Simulation summary

MgAg4As2 (R-3m) by r2SCAN meta-GGA -> cell volume per atom 18.4 Å^3/atom
Al1 La1 S3 (R-3c, rhombohedral), -1.5% uniaxial strain along [1-100] by DFT (PBEsol) -> cell volume per atom 19.9 Å^3/atom
Ag7 Cu1 (I4/mmm, tetragonal) by HSE06 hybrid DFT -> cell volume per atom 17.1 Å^3/atom
Sn3CdS4 (Pm-3m) by DFT-LDA -> cell volume per atom 22.1 Å^3/atom
HgPb4SSe4 (I4/m) by r2SCAN meta-GGA -> cell volume per atom 27.9 Å^3/atom
C1 Fe2 Ru1 Zn1 (P4/mmm, tetragonal), at 15 GPa by TM -> cell volume per atom 10.7 Å^3/atom
C2 Cl4 N3 P1 (Cmcm, orthorhombic) by r2SCAN+D3(BJ)-ATM -> cell volume per atom 19.5 Å^3/atom
Ga5N2PSb2 (R3m), at 5 GPa by BEEF-vdW -> cell volume per atom 19.3 Å^3/atom
Pb3 S1 Te2 (Immm, orthorhombic), -1.5% biaxial strain in the (010) plane by DFT (PBEsol) -> cell volume per atom 29.9 Å^3/atom
Ga1 Rh1 (P2_13, cubic), -2% biaxial strain in the (001) plane by PET-MAD-S 1.6 (machine-learned potential) -> cell volume per atom 13.8 Å^3/atom [lab value: unstrained Ga1 Rh1 (Pm-3m): volume = 13.55 Å³/atom (diffraction)]
Br6 Cr1 Cs2 (Fm-3m, cubic), +3% uniaxial strain along [110] by DFT (PBEsol) -> cell volume per atom 32.4 Å^3/atom
Cs1 Hg1 N3 O6 (R3, rhombohedral) by DFT (PBEsol) -> cell volume per atom 15.4 Å^3/atom
BaZrTi2O7 (C2) by optB88-vdW -> cell volume per atom 15.5 Å^3/atom
krypton (Im-3m, cubic) by MACE-MPA-0+D3(BJ) (machine-learned potential) -> cell volume per atom 46.5 Å^3/atom
As1 In3 P1 Sb1 (Pm, monoclinic), -2% biaxial strain in the (001) plane by DFT (PBEsol) -> cell volume per atom 28.4 Å^3/atom
Ba3 Hf1 Nb2 O9 (P-3m1, trigonal) by r2SCAN meta-GGA -> cell volume per atom 14.0 Å^3/atom